In the lab, GdBi2O4Cl (P4/mmm) shows a = 3.876, c = 8.922 Å (powder, diffraction). We ran DFT (PBEsol) on GdBi2O4Cl [P4/mmm] and found that its lattice constant a is 3.869 Å, its lattice constant c is 8.867 Å, its density is 8.442 g/cm³, its mean distance to the nearest neighbour is 2.389 Å and its mean distance from Cl to its 20 nearest neighbours is 3.549 Å.
When Hf1 S8 Sn2 Zr1 [Pm] is calculated with PET-OMAD-S+D3(BJ) (machine-learned potential), the lowest optical phonon at the zone centre (negative if imaginary) is 52.34 cm⁻¹.